Calculated properties

Formula, Symmetry, Case, lab value, Functional, Remark, Magnetization M [μB per atom]
Co3Si, Cmcm, -, -, DFT (PBEsol), -, 0.71
MoInO4, I4_1md, -, -, BEEF-vdW, -, 0.17
NbVN2(100) surface, Imm2, slab thickness = 7.1 Å, -, r2SCAN meta-GGA, -, 0.20
cobaltous chromate (CoCrO4), Cmcm, -, -, r2SCAN meta-GGA, -, 0.17
WMnNi2, I4/mmm, "(100) surface, 7.1 Å film", -, DFT (PBEsol), -, 0.56
Pu2Ni2Sn(100) surface, P4/mbm, slab thickness = 7.0 Å, -, DFT (PBEsol), not the ground state, 2.11
Mn2FeAs(110) surface, F-43m, slab thickness = 10.0 Å, -, DFT (PBEsol), doubtful, 0.55
MnCo3(11-20) surface, P-6m2, slab thickness = 6.1 Å, -, r2SCAN meta-GGA, -, 2.35
BaSr2CrF8, P-1, -, -, r2SCAN meta-GGA, -, 0.33
TiAgIn(001) surface, C2/m, slab thickness = 9.6 Å, -, BEEF-vdW, doubtful: a label or description may not fit the structure that was computed, 0.41
americium(III) oxychloride (AmOCl), P4/nmm, "(100)-oriented surface, slab thickness = 5.9 Å", -, HSE06 hybrid DFT, -, 2.00
GdTiO3, Pnma, -, "net moment 1.2 μB/atom (by magnetometry, on a single crystal)", DFT (PBEsol), doubtful, 1.20
CoPd3(100) surface, I4/mmm, slab thickness = 7.6 Å, -, HSE06 hybrid DFT, -, 0.80
Ir2CoZn, -, "(110) film, about 8 Å thick, with Ru for the outermost Co", -, HSE06 hybrid DFT, -, 0.47
MgNi3, P63/mmc, -, -, SOGGA, -, 0.28
Co2Ni3(10-11) surface, R-3m, slab thickness = 8.4 Å, -, r2SCAN+rVV10, -, 1.22
CoPt4Ni4, I4/mmm, "(100) surface, 15.8 Å film", -, r2SCAN+rVV10, -, 0.80
LiFeAl2O6(010) surface, C2/m, slab thickness = 8.4 Å, -, r2SCAN meta-GGA, not the ground state, 0.30
NiTaO4, I4_1md, -, -, HISS, -, 0.17
ZrMnPt2, -, "(100) surface slab, ~8 Å thick, outermost Mn replaced by Fe", -, DFT (PBEsol), -, 0.75
Cr4GeC2As, P-6m2, -, -, DFT (PBEsol), doubtful, 0.01
Sr2MnTeO6(100) surface, I4/m, slab thickness = 8.4 Å, -, DFT (PBEsol), not the ground state, 0.37
Hf2Zr2VN5(100) surface, C2/m, slab thickness = 13.7 Å, -, DFT (PBEsol), -, 0.04
YFe4Si2(100) surface, P4_2/mnm, slab thickness = 3.5 Å, -, DFT (PBEsol), -, 0.97